Simulation summary

Formula	Space group	System	Functional	Remark	Result	lab value
ZrNbO4	R-3m	-0.75% uniaxial strain along [11-20]	PET-OMat-S (machine-learned potential)	-	strain energy 0.488 meV/atom; axial stress under uniaxial loading (tensile positive) -1.937 GPa	-
tetragonal Al4Ga4Co4Zr	No. 139	-	GGA-PBE	-	unit-cell parameter a 8.394 Å; c-axis lattice parameter 5.135 Å	-
CsCaIBr2	P4/mmm	-	GGA-PBEsol	-	hole effective mass (harmonic mean over directions) 1.161 mₑ	-
monoclinic Ca2SiO4	No. 14	-	PBE0	-	calculated direct gap E_g,dir 7.298 eV	-
ST12 Ge	-	-	HSE	-	calculated bandgap 0.77 eV	-
monoclinic In3Ag2	No. 12	-	GGA-PBEsol	-	DOS near E_F (about ±0.2 eV) 0.346 states/eV per atom	-
rhombohedral Hf2CN	No. 166	-	GGA-PBE	-	mean atomic volume 12.2 Å3/atom	-
MnTe	Fm-3m	-	SCAN	not the ground state	mean atomic volume 24.6 Å3/atom	MnTe (P63/mmc): volume = 25.70 Å³/atom (300 K, diffraction)
orthorhombic NiPtFeCo	No. 47	-	GGA-PBE	-	formation energy per atom -0.15 eV per atom	-
hexagonal Mg3Sr	No. 194	ε_biax = +1.5% in the (0001) plane	r²SCAN	-	mean atomic volume 30.8 Å3/atom	-
rhombohedral GaInSc2O6	No. 146	uniaxial [1-100] strain of +1.5%	LDA	-	electron effective mass m* 0.43 mₑ	-
rhombohedral InCu	No. 166	under 15 GPa	PET-MAD-S 1.6 (machine-learned potential)	-	mean atomic volume 15.3 Å3/atom	-
cubic SrSnO3	Pm-3m	-	GGA-PBE	-	unit-cell parameter a 4.112 Å; calculated density 6.074 g/cc; mean NN distance 2.226 Å; minimum distance from Sn to its nearest neighbors 2.056 Å; maximum first-shell bond length around tin 2.056 Å	SrSnO3 (perovskite, Pnma): density = 6.434 g/cm³ (from unit-cell volume)
CuPt-ordered In2AsSb	R3m	-	PET-OMat-S (machine-learned potential)	-	mean atomic volume 33.1 Å3/atom	-
tetragonal Ni3Pt4Mn	No. 99	-	PET-OMat-S (machine-learned potential)	-	formation energy per atom -0.15 eV per atom	-
Li6PAs	P-6m2	+4.5% biaxial strain in the (10-10) plane, other dimensions held	HSE06@PBE	-	calculated direct gap E_g,dir 2.137 eV	-